We ran B3PW91 on Pt4AsN7 (R3) and found that its calculated Eg (direct) is 1.383 eV.

We ran HSE on ScAgLiAl (F-43m) (remark: without LO-TO splitting) and found that its highest optical phonon frequency at Γ is 377 1/cm.

When In3AlNAs3 (P3m1) (+1.2% (0001) biaxial strain) is calculated with HSE, the E_strain is 3.081 meV atom⁻¹ and the average of the two in-plane principal stresses (tension taken as positive) is 1.736 GPa.

We ran LDA on CoAg3Cu2 (C2/m) (magnetic configuration: parallel) and found that its mean atomic volume is 13.5 Å³/atom.

When chalcopyrite ZnGeAs2 is calculated with GGA-PBEsol, the mean atomic volume is 22.4 Å³/atom. As measured, ZnGeAs2 (I-42d) has a volume of 22.40 Å³/atom (diffraction).

We ran GGA-PBEsol on Cu2RhAl3 (P4/mmm) (keeping the Ru2RhAl3 lattice) and found that its DOS within ~0.2 eV of EF is 0.329 states/eV per atom.

We ran MACE-MPA-0 (machine-learned potential) on TaVO4 (Pmn21) and found that its arithmetic mean of the Voigt and Reuss shear moduli is 65.62 GPa, its Young's modulus E in the Hill approximation is 171.4 GPa, its Poisson's ratio (Voigt–Reuss–Hill average) is 0.306, its isotropic aggregate VP is 5.762 km/s, its shear sound speed (polycrystalline) is 3.047 km/s and its Debye temperature ΘD from the average sound velocity is 448.1 K.

We ran r²SCAN on V3HfCN3 (P4/mmm) (keeping the Ti3HfCN3 lattice) and found that its average nearest-neighbour interatomic distance is 2.167 Å and its average of the 6 shortest interatomic distances from the V site is 2.174 Å.

We ran optPBE-vdW on Cs4Pd2Te3Se (Cmc21) (Cm site ordering, fraction of unlike pairs = 50%) (remark: doubtful: it includes the strain energy of another functional's geometry) and found that its E_form is -0.88 eV per atom.

When C18H10S4 (P-1) is calculated with rVV10 (remark: doubtful: the cell isn't fully relaxed), the mean atomic volume is 11.8 Å³/atom.

When TiCo7 (P-6m2) is calculated with BLYP (remark: doubtful), the DOS within ~0.2 eV of EF is 1.147 states/eV per atom, the DOS spin polarization near EF is -52.56 % and the largest local magnetic moment (spin contribution) is 1.359 μ_B.

When CsInAs (C2/m) is calculated with r2SCANh, the calculated band gap is 1.14 eV.

We ran GGA-PBEsol on Zn4P6N12S (I-43m) (uniaxial [111] strain of -4.5%) and found that its conduction-band effective mass is 2.35 mₑ.

We ran GGA-PBEsol on VIr4Pd3 (I4/mmm) and found that its C33 is 424.6 GPa, its C44 is 169.3 GPa, its Poisson's ratio (Voigt–Reuss–Hill average) is 0.285, its isotropic aggregate VP is 5.387 km/s, its shear sound speed (polycrystalline) is 2.952 km/s and its Debye temperature ΘD from the average sound velocity is 406.5 K.

We ran GGA-PBEsol on TaCoAg2Al4 (P4/mmm) and found that its mean atomic volume is 15.2 Å³/atom.

We ran PET-OMAD-S (machine-learned potential) on HgZn4As3 (R-3m) and found that its lowest ω_opt(Γ) (< 0 if imaginary) is 22.75 1/cm.

When HfRuRhIn (P-43m) is calculated with GGA-PBEsol, the E_form is -0.67 eV per atom.

We ran GGA-PBEsol on Ag3Sn (P63/mmc) and found that its R at 589 nm is 73.94 %, its real part of the complex refractive index at 589 nm is 2.087, its 589 nm extinction coefficient is 4.743 and its 193 nm extinction coefficient is 1.606.

We ran MACE-MPA-0 (machine-learned potential) on Ga6C3N2 (R-3m) and found that its arithmetic mean of the Voigt and Reuss shear moduli is 68.60 GPa, its Young's modulus E in the Hill approximation is 176.7 GPa, its C11 is 251.8 GPa, its C12 is 108.4 GPa, its C13 is 76.06 GPa and its C33 is 231.5 GPa.

When MnCo2Ga3 (P4/mmm) is calculated with GGA-PBEsol, the unit-cell edge length a is 2.775 Å, the length of lattice vector c is 9.261 Å, the density ρ is 8.896 g/cm³, the average nearest-neighbour interatomic distance is 2.477 Å, the shortest Ga nearest-neighbour distance is 2.454 Å and the first-shell Ga bond distance (max.) is 2.964 Å.

We ran LDA on AgC4N3 (Ima2) (remark: doubtful: it includes the strain energy of another functional's geometry) and found that its E_form is 0.51 eV per atom.

When IrAsTe (Pca21) (-2.25% uniaxial strain along [010]) is calculated with r²SCAN, the mean atomic volume is 19.7 Å³/atom.

When AgNi2SbTe4 (I-42m) is calculated with GGA-PBEsol, the DOS within ~0.2 eV of EF is 0.660 states/eV per atom, the arithmetic mean of the Voigt and Reuss shear moduli is 9.63 GPa, the Young's modulus E in the Hill approximation is 27.42 GPa, the C11 is 70.61 GPa, the C12 is 54.53 GPa and the C13 is 55.04 GPa.

When Be2SnGeSb4 (I-4) is calculated with r²SCAN, the density ρ is 5.379 g/cm³, the average nearest-neighbour interatomic distance is 2.527 Å, the unit-cell edge length a is 5.982 Å, the length of lattice vector c is 12.02 Å and the average of the 4 shortest interatomic distances from the Sb site is 2.603 Å.